{"formula": "BaGa5Si3", "sg": "Pm", "xc": "r2SCAN", "volume [Å³ per atom]": 21.8}
{"formula": "Hf2Ni9Ge", "sg": "P4/mmm", "xc": "r2SCAN", "volume [Å³ per atom]": 12.1}
{"formula": "Mg5CrAs4", "sg": "P-3m1", "xc": "r2SCAN+rVV10", "volume [Å³ per atom]": 20.6}
{"formula": "Zn2Ga2O5", "sg": "Imma", "xc": "r2SCAN", "volume [Å³ per atom]": 10.2}
{"formula": "Cu2AlCrO4", "sg": "P-3m1", "xc": "r2SCAN+U", "volume [Å³ per atom]": 10.4}
{"formula": "CuCoAuSe3", "sg": "P2_1/c", "xc": "r2SCAN+rVV10", "volume [Å³ per atom]": 17.4}
{"formula": "RuAl2Si", "sg": "P21/c", "xc": "r2SCAN", "volume [Å³ per atom]": 14.3}
{"formula": "CuTiO3", "sg": "Cc", "xc": "r2SCAN+U", "volume [Å³ per atom]": 10.3}
{"formula": "Sr2SeI2", "sg": "R-3m", "xc": "r2SCAN+rVV10", "volume [Å³ per atom]": 38.5}
{"formula": "Nb2O5", "sg": "C2/c", "xc": "r2SCAN+rVV10", "volume [Å³ per atom]": 9.8, "experiment": "Nb2O5 (I4/mmm): volume 14.29 Å³/atom (diffraction)"}
{"formula": "Zn3Mo2N4", "sg": "R-3m", "xc": "r2SCAN", "volume [Å³ per atom]": 11.3}
{"formula": "MgTa2N4", "sg": "P2/c", "xc": "r2SCAN", "volume [Å³ per atom]": 12.1}